First-principles data

Within r²SCAN, Ag2CdSiTeS3 (Cm, #8) is found to have a net magnetization of 0.0 μB per atom. Within r²SCAN, the (001) facet of PrCuGe2 (Cmcm, #63) is found to have a γ_surf of 0.9 J m⁻². Within HSE, Al2GeTe (I-42d, #122) is found to have a calculated smallest direct band-gap energy Eg,dir of 1.61 eV. Within AFQMC on cohesion (against r²SCAN+rVV10), rock-salt MgTe is found to have a cohesive energy correction ΔE_coh from AFQMC of -0.14 eV per atom. Y3Ni2Si2 (Immm, #71) was studied in r²SCAN, where its heat of formation equals -0.7 eV per atom. The (110) facet of CsHg8 (I4/mmm, #139) was studied in r²SCAN, where its workfunction equals 3.4 eV. Mg2CdZnS4 (I-42m, #121) was studied in HSE, where its calculated smallest direct band-gap energy Eg,dir equals 3.50 eV and its calculated E_gap with SO coupling equals 3.48 eV. orthorhombic CaVO3 (Pnma, #62) was studied in HSE, where its calculated smallest direct band-gap energy Eg,dir equals 1.76 eV, its ρ_calc equals 4.31 g/cm3 and its E_hull (compound itself excluded from the hull) equals 24 meV/atom. Experiment gives it a density of 4.291 g/cm³ (perovskite type, X-ray cell volume). Within diffusion Monte Carlo on cohesion (with LDA's fixed nodes), alpha-Al2O3 (R-3c) is found to have a DMC cohesive energy of 6.48 eV per atom. In the lab, Al2O3 (R-3c) shows a cohesive energy of 6.342 eV per atom (hexagonal, 0 K). CaGeO3 wollastonite was studied in G0W0 with the Bethe-Salpeter equation (from r²SCAN), where its lowest direct exciton energy (G0W0+BSE) equals 5.89 eV and its calculated Eb of the optical-gap exciton equals 0.84 eV. Si(CN2)2 (Pn-3m, #224) was studied in r²SCAN, harmonic, where its softest optical mode frequency at the Γ point (r2SCAN, negative for an unstable mode) equals -65 cm^-1, its highest optical phonon frequency at the Gamma point calculated with r2SCAN without LO/TO splitting equals 2460 cm^-1, its r2SCAN frequency of the softest cell-doubling mode (imaginary shown as negative) equals -60 cm^-1, its largest imaginary phonon frequency (r2SCAN, given as negative, 0 if none) equals -65 cm^-1 and its maximum phonon wavenumber at the r2SCAN level equals 2478 cm^-1. Within r²SCAN, Co2ZnSi (Fm-3m, #225) is found to have a ρ_calc of 8.11 g/cm3, an E_hull (compound itself excluded from the hull) of 31 meV/atom, a cohesive energy (E_coh) of 4.14 eV per atom and a DOS at EF of 0.30 per eV per atom. Within r²SCAN, Zr3NbC4 (R-3m, #166) is found to have a modulus of rigidity of 187 GPa and an elastic modulus (E) of 450 GPa. hexagonal CdSe was studied in derived from r²SCAN+rVV10 and from the RPA on formation and cohesion (on r²SCAN's orbitals), where its −ΔHf/V from the RPA equals 4.13 kJ/cm³. SrPd2Bi2 (P21/m, #11) was studied in r²SCAN, where its ρ_calc equals 9.33 g/cm3, its E_hull (compound itself excluded from the hull) equals -21 meV/atom, its cohesive energy (E_coh) equals 3.54 eV per atom and its DOS at EF equals 0.42 per eV per atom. FeAlTiO5 (C2/m, #12) was studied in r²SCAN+U, where its calculated smallest direct band-gap energy Eg,dir equals 2.50 eV. HfMn6Sn6 (P6/mmm, #191) was studied in r²SCAN, where its highest magnetic moment on any atom equals 3.59 μ_B, its saturation magnetisation μ_0M_s equals 0.00 T, its spin polarization ratio at the Fermi energy (absolute value) equals 0.00 % and its E(lowest non-FM order) − E(FM) equals -30 meV per magnetic atom. In the lab, HfMn6Sn6 (P6/mmm) shows an ordered moment of 2.18 μB (for Mn, at 2 K, by neutron diffraction). Within r²SCAN, the (10-14) facet of Ba2PI (R-3m, #166) is found to have a γ_surf of 0.3 J m⁻². Within derived from a Pourbaix diagram (r²SCAN, with tabulated energies of ions and oxides), Fe2Co3Al (P-3m1, #164) is found to have a largest thermodynamic driving force for aqueous decomposition at pH 14 over the −0.2 to 0.2 V potential window, normalized per Co atom of 1.94 eV. The (100) facet of ZnRuO4 (Cmmm, #65) was studied in r²SCAN, where its γ_surf equals 0.7 J m⁻². Within r²SCAN, the (131) facet of LiAg2F4 (Fddd, #70) is found to have a γ_surf of 0.3 J m⁻². Within r²SCAN, the (11-22) facet of C14 ZrFe2 is found to have a γ_surf of 2.4 J m⁻². The (101) facet of TiPdSi (Pnma, #62) was studied in r²SCAN, where its workfunction equals 4.0 eV. Within HSE, CaTe3O8 (C2/c) is found to have a calculated band-gap energy of 3.7 eV. Hf2Si (I4/mcm, #140) was studied in the RPA on formation and cohesion (on r²SCAN's orbitals), where its E_coh (RPA) equals 6.42 eV per atom and its compound formation energy from RPA total energies equals -0.705 eV per atom. Experiment gives it a formation enthalpy of -188.3 kJ/mol. YZr3N4 (R-3m, #166) was studied in the RPA on the bulk modulus (on r²SCAN's orbitals), where its RPA bulk modulus equals 241 GPa. TiV2C2 (R-3m, #166) (double counting: fixed, bands: r2scan, kelvin: 600) was studied in r²SCAN+DMFT at 600 K with a fixed double counting, paramagnetic, where its Eg (DMFT, paramagnetic) equals 0.0 eV, its effective mass enhancement from dynamical mean-field theory equals 1.17, its long-time local moment from DMFT equals 0.05 μ_B and its instantaneous on-site magnetic moment m_inst (DMFT) equals 1.715 μ_B. Within r²SCAN, BaSe3 (P-421m, #113) is found to have a calculated band-gap energy of 1.3 eV. When it is measured, the band gap is 1.6 eV (powder, optical absorption edge). Within r²SCAN+rVV10, Hg3BeTe4 (P-43m, #215) is found to have a modulus of rigidity of 17.2 GPa and an elastic modulus (E) of 46 GPa. Within AFQMC on cohesion (against r²SCAN+rVV10), CdAlSbTe (R3m, #160) is found to have a cohesive energy correction ΔE_coh from AFQMC of -0.08 eV per atom. ScInS2 (P63/mmc, #194) was studied in r²SCANh (remark: the crystal is unstable), where its energy to release solid elemental sulfur equals 1.071 eV per S atom. Within r²SCAN, RbScTe2 (R-3m, #166) is found to have a relative energy of the chalcopyrite phase of 157 meV/atom.